Computed values

Compound  Symmetry  lab value  Method  Result
trigonal Ga3NiLi2  P-3m1, No. 164  -  r2SCAN meta-GGA  magnetic moment 0.00 μB/atom
α-TeO2  P41212  formation enthalpy = -321.6 kJ/mol (combustion calorimetry)  HSE06 hybrid DFT  formation energy -0.93 eV/atom